Q: What does DFT (PBEsol) give for orthorhombic Cu4Ge2Se3S3 (Pmm2) (Pmm2 configuration, 56% heteroatomic pairs)?
A: The cell volume per atom is 19.7 Å^3/atom.

Task: estimate the rVV10 result for monoclinic C4H2N2Te4 (P21/c) (external pressure of 4.5 GPa).
Answer: cell volume per atom 16.2 Å^3/atom

Q: What does r2SCAN+D3(BJ) give for orthorhombic AuAsS (Pca21) (+3% biaxial strain parallel to (001))?
A: The cell volume per atom is 22.9 Å^3/atom.

Task: estimate the DFT (PBEsol) result for rhombohedral nickel thallium selenide Ni3Tl2Se2 (R-3m).
Answer: cell volume per atom 17.5 Å^3/atom

Q: What does DFT (PBEsol) give for monoclinic Ni7Ga3 intermetallic (C2/m)?
A: The cell volume per atom is 11.2 Å^3/atom.

Q: What does HSE06 hybrid DFT give for tetragonal copper zinc gallium telluride Cu2ZnGaTe4 (I-4) (uniaxial [100] strain of +1%)?
A: The cell volume per atom is 27.4 Å^3/atom.

Q: What does PET-OMat-S+D3(BJ) (machine-learned potential) give for Na2MnSnTe4 (P-4) (remark: doubtful: it relaxed to a cell whose proportions differ from the given one's by over 8%)?
A: The cell volume per atom is 32.5 Å^3/atom.

When Ca2Ta2O7 (Fd-3m) is measured, the volume is 12.67 Å³/atom (diffraction).
Task: estimate the MACE-MPA-0 (machine-learned potential) result for Ca2Ta2O7 (Fd-3m).
Answer: cell volume per atom 13.4 Å^3/atom

Q: What does SevenNet-0 (machine-learned potential) give for tetragonal Ti4Mn3Fe intermetallic (I4/mmm) (uniaxial [001] strain of +1.6%)?
A: The cell volume per atom is 13.3 Å^3/atom.

Task: estimate the MACE-MPA-0 (machine-learned potential) result for tetragonal yttrium nickel zinc germanide Y2Ni3ZnGe4 (P-4m2).
Answer: cell volume per atom 16.7 Å^3/atom

Task: estimate the r2SCAN meta-GGA result for orthorhombic titanium vanadium carbide TiV2C2 (Immm).
Answer: cell volume per atom 11.1 Å^3/atom

Task: estimate the rMS-RPBEl result for tetragonal calcium tin sulfide CaSnS2 (P4/nmm) (Pmn2₁ symmetry before optimization).
Answer: cell volume per atom 24.8 Å^3/atom